## LiSi11BO24 (space group P1)
r²SCAN results
density: 1.55 g/cm³
energy above competing phases: 50 meV/atom
cohesive energy: 6.36 eV/atom

## Nb-doped (10^20.6 cm⁻³) MoSe2 alloyed with 40% MoS2 and grown at 1100 °C with an anion share of 0.65
VASP (PBEsol with hybrid band edges) results
remark: an upper limit
log10 of the compensating charge per cm³: 12

## orthorhombic La2NiSb (space group Pnma), (100) face
r²SCAN+rVV10 results
surface energy: 1.0 J/m2

## orthorhombic KY2CuS4 (space group Cmcm), (001) face
r²SCAN+rVV10 results
surface energy: 0.7 J/m2

## Si with 10% Ge, doped with 10^19.9 cm⁻³ Al, grown at 900 °C
VASP (PBEsol) results
log10 of the holes per cm³: 19.90
acceptor level: 0.0286 eV
supersaturation: 0.181 eV

## hexagonal Ra2Pt2H (space group P-6m2), (11-20) face
r²SCAN results
surface energy: 0.6 J/m2

## orthorhombic MnFeP2 (space group Pmn2_1)
r²SCAN results
volume: 12 Å³/atom

## tetragonal BaCa2Mg3Si3 (space group P4/nmm), (001) face
GGA-PBE results
surface energy: 0.2 J/m2

## orthorhombic CuNbMoS4 (space group Pmm2)
r²SCAN results
net moment: 0.0 μB/atom

## MAX-phase Ti2GaN
r²SCAN results
energy of formation: -1.3 eV/atom

## orthorhombic LaPtGa (space group Pnma)
BEEF-vdW results
volume: 22 Å³/atom

## AlN: AlN with 1 Ge added, and 1 Al and 2 N removed, in charge state −1, structure 99be36
Our DFT code (PBEsol) results
energy from the start: -1.69 eV

## tetragonal SrAl2S4 (space group I422)
an estimate of Eu²⁺'s light (r²SCAN+U ΔSCF and a learned potential's force constants) results
estimated Stokes shift of Eu²⁺: 0.12 eV
estimated width of Eu²⁺'s emission band at 300 K: 134 meV

## zircon LuVO4
r²SCAN results
energy of formation: -3.2 eV/atom

## NbRuAs (space group Pnma)
GGA-PBEsol results
density: 9.89 g/cm³
states at Fermi level: 0.30 per eV per atom

## tantalum-doped WSe2 with a dopant concentration of 10^19.3 cm⁻³, annealed at 425 °C after growth at 600 °C, an anion share of 0.3 and a hydrogen partial pressure of 10^−3.5 bar
VASP (PBEsol with hybrid band edges) results
log10 of the holes per cm³: 18.30
acceptor level: 0.158 eV
log10 of the solubility per cm³: 20.44
supersaturation: -0.441 eV